DFT results

- Sc₄Ni₃Pb₄ in R3: r2SCAN ΔEf -0.19 eV/atom
- CaRu₃B₂ in P6/mmm: r2SCAN ΔEf -0.29 eV/atom
- fcc aluminum: r2SCAN ΔEf 0.00 eV/atom
- β-hafnium molybdate in C2/c: r2SCAN ΔEf -2.55 eV/atom
- BiMnVO₅ in P2₁/c: r2SCAN+U ΔEf -2.07 eV/atom
- AgO in P21/c: r2SCAN ΔEf -0.16 eV/atom [measured: formation enthalpy -24.7 kJ/mol for Ag2O2 (298 K)]
- Mn₃Ir in P6₃/mmc: r2SCAN ΔEf -0.34 eV/atom
- Ta₂CrB₂ in P4/mbm: PBEsol ΔEf -0.75 eV/atom
- 6H-Ba₃GdRu₂O₉: r2SCAN ΔEf -2.49 eV/atom
- Bi₂Mg₄O₉ in P-3c1: HSE06 ΔEf -1.85 eV/atom
- Ag₂MgGeO₄ in Pc: r2SCAN ΔEf -1.49 eV/atom
- CaFe₆Ga₆ in Immm: r2SCAN ΔEf -0.20 eV/atom
- InAsSe in Pbam: r2SCAN ΔEf -0.45 eV/atom
- LaCr₂Si₂C in P4/mmm: PBEsol ΔEf -0.49 eV/atom
- CaGd₂O₄ in Fd-3m: r2SCAN ΔEf -3.50 eV/atom
- LiLaRh₂As₂ in P-3m1: r2SCAN ΔEf -1.02 eV/atom
- InGa2AlO6 in P-1: r2SCAN ΔEf -2.31 eV/atom
- Ba2NdRuO6 in C2/m: r2SCAN+rVV10 ΔEf -2.73 eV/atom
- GdV₂O₄ in I4₁/amd: r2SCAN ΔEf -2.92 eV/atom
- CaCu5-type ThNi₅: r2SCAN ΔEf -0.36 eV/atom [measured: formation enthalpy -208.8 kJ/mol (high-temperature direct synthesis calorimetry)]
- paracostibite (cobalt antimony sulfide): r2SCAN+rVV10 ΔEf -0.41 eV/atom
- Mg₃FeO₆ in P1: r2SCAN ΔEf -2.10 eV/atom
- La₁₁V₁₂O₃₆ in P1: r2SCAN ΔEf -3.25 eV/atom
- Hf₃Ir₂In₃ in P-62m: r2SCAN ΔEf -0.69 eV/atom